{"formula": "GaZnPt2Sr", "sg": "I-4m2, no. 119", "xc": "optPBE-vdW", "volume [Å³ per atom]": 20.7}
{"formula": "Bi2Se3", "sg": "C2/m", "xc": "BEEF-vdW", "volume [Å³ per atom]": 32.2, "experiment": "Bi2Se3 (R-3m): volume 28.38 Å³/atom (diffraction)"}
{"formula": "CuPdSb2", "sg": "P-3m1, no. 164", "xc": "r2SCAN+SOC", "volume [Å³ per atom]": 20.1}
{"formula": "Hg2OS", "sg": "Cm, no. 8", "xc": "GGA-PBEsol", "volume [Å³ per atom]": 20.1}
{"formula": "SnGa2Zn2", "sg": "P-3m1, no. 164", "xc": "LDA", "volume [Å³ per atom]": 18.9}
{"formula": "wurtzite-derived Mg2PN3", "case": "uniaxial strain ε = +1% along [001]", "xc": "BLYP", "volume [Å³ per atom]": 11.3, "experiment": "unstrained Mg2PN3 (Cmc21): volume 10.87 Å³/atom (diffraction)"}
{"formula": "Be2SeTe", "sg": "I-42d, no. 122", "case": "ε_biax = +0.75% in the (100) plane", "xc": "GGA-PBEsol", "volume [Å³ per atom]": 19.5}
{"formula": "Cu2GeS2Se", "sg": "Imm2, no. 44", "case": "ε_biax = +1% in the (001) plane", "xc": "r²SCAN", "volume [Å³ per atom]": 19.5}
{"formula": "In2ScYN4", "sg": "C2/m, no. 12", "case": "ε_biax = -1.2% in the (001) plane", "xc": "r2SCAN+rVV10", "volume [Å³ per atom]": 12.5}
{"formula": "In6NP2As3", "sg": "P3m1, no. 156", "case": "ε_biax = -2% in the (0001) plane", "xc": "r2SCAN+D3(BJ)-ATM", "volume [Å³ per atom]": 24.3}
{"formula": "Hg4ZnSe5", "sg": "I-4, no. 82", "xc": "MACE-MPA-0 (machine-learned potential)", "volume [Å³ per atom]": 29.4}
{"formula": "Sn2YLa", "sg": "P4/mmm, no. 123", "xc": "r²SCAN", "volume [Å³ per atom]": 28.8}
{"formula": "Fe3Mn2", "sg": "Fmmm, no. 69", "case": "6 GPa", "xc": "MEAM (force field)", "volume [Å³ per atom]": 11.6}
{"formula": "Hg3MgSe3Te", "sg": "Pmm2, no. 25", "xc": "r²SCAN", "volume [Å³ per atom]": 30.1}
{"formula": "Mg5S3Te2", "sg": "I-4m2", "xc": "LDA", "volume [Å³ per atom]": 26.2}
{"formula": "Sn3Ge2Pb7", "sg": "Cm, no. 8", "xc": "r²SCAN", "volume [Å³ per atom]": 36.9}